Compound; Symmetry; System; measured; Method; Remark; Result
W5N6; P63/mcm; (11-21) facet; -; r2SCAN+rVV10; -; vacuum work function 4.79 eV
Cu2HgSnSeS3; Cm; -; -; HSE06+D3; -; average volume per atom 21.4 A^3/atom
Ag2SiO3; P212121; -; -; DFT-HSE06; -; calculated electronic band gap 2.03 eV
ZnGaAsTe; R3m; (11-20) facet; -; r2SCAN+rVV10; -; E_vac − E_VBM 5.22 eV
BaCdGeSe4; Ama2; -; -; DFT-HSE06; -; calculated minimum direct band gap 2.50 eV
MoSi; P213; -; -; DFT-r2SCAN; -; magnetic moment 0.00 Bohr magnetons per atom
RuSbO4; I41md; -; -; DFT-r2SCAN; -; "theoretical density 7.04 g/cm3; E_compound − E_competing phases -8 meV atom⁻¹; cohesive energy 4.72 eV per atom"
Zr6Nb2O17; C2; -; -; r2SCANh; without LO-TO splitting; highest phonon wavenumber at q = 0 (without LO–TO splitting) 784 cm^-1
wolframite-type FeWO4; -; -; ordered moment = 4.75 μB (for Fe, at 30 K, by neutron diffraction, on a powder); r2SCAN+U; -; "largest local moment 3.45 Bohr magnetons; saturation magnetisation μ_0M_s 0.00 T; energy of the lowest non-ferromagnetic order relative to the ferromagnetic state -5 meV per magnetic atom"
Sc2Fe3Co; R-3m; -; -; DFT-r2SCAN; -; formation energy per atom -0.25 eV per atom
PdTeSe; P-3m1; -; -; rev-vdW-DF2; -; "theoretical density 7.75 g/cm3; E_compound − E_competing phases 25 meV atom⁻¹; D(EF) 0.47 per eV per atom"
crednerite CuMnO2; -; -; -; r2SCAN+U with independent particles and r2SCAN+U's gap, at long wavelengths; -; "independent-particle birefringence Δn in the long-wavelength limit 0.522; long-wavelength refractive index (IPA) 2.61"
Ca4Rh3C5; C2/m; -; -; DFT-r2SCAN; -; average volume per atom 16.9 A^3/atom
Sc6VO12; R-3; (0001) surface; -; DFT-r2SCAN; -; vacuum work function 6.56 eV
ZnAl2O4 spinel; Fd-3m; -; -; DFT-r2SCAN; -; ion-clamped dielectric constant (r²SCAN) 3.22
Al5Sb3Te3; Pmm2; -; -; Slack's formula on r2SCAN+rVV10's elastic constants; -; lattice thermal conductivity at 300 K from the Slack model 3.1 W/m-K
cuprostibite (Cu2Sb); -; -; -; Ziman's formula (on r2SCAN's electron-phonon coupling, with PBEsol's spin-orbit correction); -; phonon-limited TCR at 300 K (r2SCAN, including any SOC correction) 0.348 % per K
Ti2ON; P4/mmm; (110) facet; -; DFT-r2SCAN; -; γ_surf 1.16 J/m2
Zr3Co3In; Cmcm; -; -; isotropic Eliashberg theory in PBEsol; -; isotropic Eliashberg Tc 0.9 K
Nb3Mo3AlSn; R3; (02-21) facet; -; DFT-r2SCAN; -; γ_surf 2.49 J/m2
CaGe3Se4; R3m; -; -; r2SCAN, on the structure from HSEsol, of the electrons alone, at long wavelengths; -; "refractive index n (r2SCAN) 4.102; r2SCAN birefringence 0.305"
AgC3N4H2; Pna21; -; volume = 11.56 Å³/atom (298 K, diffraction); DFT-r2SCAN; -; average volume per atom 11.7 A^3/atom
GdTiSbO6; P312; -; -; DFT-r2SCAN; the magnetic order is undecided; magnetic moment 0.78 Bohr magnetons per atom
Mg3SeS2; P-3m1; temperature: 300; -; DFT-r2SCAN; -; "LTC in the direction of easiest heat flow at 300 K from the phonon Boltzmann equation at the r2SCAN level 6.02 W/m-K; average lattice thermal conductivity κL at 300 K without isotope scattering (Boltzmann transport equation, r2SCAN) 5.89 W/m-K; τ_4ph⁻¹/τ_tot⁻¹ for heat-carrying modes (r2SCAN-BTE, T = 300 K) 12.0 %; phonon mean free path at 50% cumulative lattice thermal conductivity at 300 K (BTE, r2SCAN) 14.2 nm; aa component of the lattice thermal conductivity tensor at 300 K (BTE with r2SCAN force constants) 6.02 W/m-K; κph(300 K) parallel to b from the Peierls–Boltzmann equation at the r²SCAN level 6.02 W/m-K"
Ge3Si13; P1; -; -; DFT-r2SCAN; -; "percentage of the positive CTE contribution offset by negative-Grüneisen modes at 300 K (r2SCAN) 14 %; fully quasi-harmonic mean linear thermal expansivity at T = 300 K computed with r2SCAN 3.6 ppm/°C"
Ru2B3; P63/mmc; -; -; r2SCAN with the coupling to phonons; -; r2SCAN electronic specific heat coefficient γ, including any spin-orbit correction 2.45 mJ/(mol K²)
Bi2Ga2Te5; P-3m1; -; -; r2SCAN, from the optical spectrum; -; free-carrier plasma energy 3.05 eV
Pr3Hg8; R-3m; -; -; DFT-r2SCAN; -; average volume per atom 25.2 A^3/atom
Ga4GeSb2Se; I-42m; temperature: 300, carriers: holes, doping: 19; -; DFT-r2SCAN; -; "AMSET p-type PF_best/PF_worst at 300 K and the optimal doping for the best axis 1.1; ZT_max (p-type, T = 300 K, κph assumed) 0.38; deformation potential E_def of the valence band 1.9 eV; electronic dielectric constant supplied to AMSET 14.4"
YMoO3; Pnma; -; -; r2SCAN+U+rVV10; -; "theoretical density 6.31 g/cm3; E_compound − E_competing phases -34 meV atom⁻¹"
ThMn2Co3; P6/mmm; -; -; DFT-r2SCAN; -; "largest local moment 3.17 Bohr magnetons; saturation magnetisation μ_0M_s 1.33 T; spin polarization ratio at the Fermi energy (absolute value) 66 %; energy of the lowest non-ferromagnetic order relative to the ferromagnetic state 54 meV per magnetic atom"
CrZrO4; C2/c; -; -; r2SCAN+U; -; "phonon mean free path at 50% cumulative lattice thermal conductivity at 300 K (BTE, r2SCAN+U) 20.0 nm; Γ_4ph/Γ_total of heat-carrying phonons at 300 K (r2SCAN+U, BTE) 4.4 %"